First-principles data

Cu5S2Se (#36) | r2SCAN meta-GGA | bulk modulus: 79 GPa
As4GeLiSi3 (#55) | r2SCAN+rVV10 | bulk modulus: 35 GPa
AlF3 (P21/m) | r2SCAN meta-GGA | bulk modulus: 45 GPa [lab value: AlF3 (R-3c): bulk modulus 53.06 GPa (powder, 295 K, diamond-anvil X-ray diffraction)]
Ru4Sc3Tc4Ti4W (#225) | r2SCAN meta-GGA | bulk modulus: 205 GPa